Simulation summary

Q: What does HSE12 give for orthorhombic potassium iron selenide KFe₂Se₃ in Cmcm, No. 63?
A: The density of states within about 0.4 eV of the Fermi level is 0.282 states/eV per atom, the spin polarisation near the Fermi level is 62.24 % and the largest spin moment on one atom is 2.939 μB.
Measurements on it find an ordered moment of 2.1 μB (for Fe, 5 K, neutron powder diffraction).